DFT results

Task: estimate the DFT-PBEsol result for HfZrTiNi4As3P [No. 6].
Answer: cell volume per atom 14.8 A^3/atom

Task: estimate the DFT-PBEsol result for AuVS2 [No. 166] (under an applied pressure of 10 GPa).
Answer: cell volume per atom 14.9 A^3/atom
In experiments on AuVS2 (P63/mmc) at ambient pressure, the volume is 16.49 Å³/atom (diffraction).

Task: estimate the SCAN+rVV10 result for wurtzite InAs [P63mc].
Answer: cell volume per atom 28.0 A^3/atom
Experimentally, InAs (F-43m) has a volume of 27.79 Å³/atom (diffraction).

Task: estimate the DFT-HSE06 result for Na2Hg2CaBi2 [No. 166] (-1% equibiaxial strain in (0001)).
Answer: cell volume per atom 29.9 A^3/atom

Task: estimate the MACE-MPA-0 (machine-learned potential) result for CrMn3S6 [No. 148].
Answer: cell volume per atom 17.1 A^3/atom

Task: estimate the DFT-PBEsol result for CdSnMg2O4 [Pmm2].
Answer: cell volume per atom 16.6 A^3/atom

Q: What does DFT-r2SCAN give for Y2Ni3MnGe4 [No. 115] (-1.6% equibiaxial strain in (001))?
A: The cell volume per atom is 16.1 A^3/atom.

Q: What does DFT (LDA) give for alpha-Mg2V2O7 [P21/c]?
A: The cell volume per atom is 11.3 A^3/atom.
Experiment gives it a volume of 11.74 Å³/atom (diffraction).

Task: estimate the rev-vdW-DF2 result for SrPbZn2O2S2 [No. 156] (uniaxial strain ∥ [11-20]: -1.2%).
Answer: cell volume per atom 19.3 A^3/atom

Task: estimate the DFT-PBEsol result for MgHg2Se3 [Cc].
Answer: cell volume per atom 28.0 A^3/atom

Task: estimate the DFT-r2SCAN result for MgRuAgIn [P-42m].
Answer: cell volume per atom 16.9 A^3/atom

Task: estimate the SevenNet-l3i5 (machine-learned potential) result for Hf2Ti2Al3 [P6/mmm] (+3% uniaxial strain along [1-100]).
Answer: cell volume per atom 18.4 A^3/atom